{"formula": "WMoS8", "sg": "Pc", "xc": "r2SCAN+D4", "volume [Å3/atom]": 23.4}
{"formula": "NaSrRuTcO6", "sg": "R3", "xc": "r²SCAN", "shear modulus G [GPa]": 74, "Young's modulus [GPa]": 195}
{"formula": "Tl2MoO6", "sg": "P321", "xc": "r²SCAN", "net magnetization [Bohr magnetons per atom]": 0.00}
{"formula": "Co4MnO8", "sg": "P21/c", "xc": "HSE", "net magnetization [Bohr magnetons per atom]": 0.00}
{"formula": "DyPtAu", "sg": "I4mm", "xc": "r²SCAN", "remark": "4f levels left out", "calculated band gap [eV]": 0.00}
{"formula": "CoPd2ZrO6", "sg": "Cm", "xc": "r2SCAN+U", "highest magnetic moment on any atom [μB]": 2.63, "saturation magnetic polarisation Js [T]": 0.00, "energy gain of the FM state over the most stable alternative spin configuration [meV per magnetic atom]": -5}
{"formula": "Nb2VMn6", "sg": "Cm", "xc": "r²SCAN", "crystal density [g/cm3]": 7.31, "energy above the lowest-energy combination of other phases [meV per atom]": 106, "cohesive energy per atom [eV/atom]": 4.07, "N(EF) [per eV per atom]": 0.78}
{"formula": "PtS", "sg": "P42/mmc", "xc": "HSE", "volume [Å3/atom]": 18.6, "experiment": "volume = 18.36 Å³/atom (diffraction)"}